In2Se3 (C2/m): calculated and measured properties

Bulk modulus: calculated: r2SCAN+rVV10 42.9 GPa | lab: 41.7 GPa (beta' (monoclinic, layered), powder, synchrotron XRD in diamond anvil cell)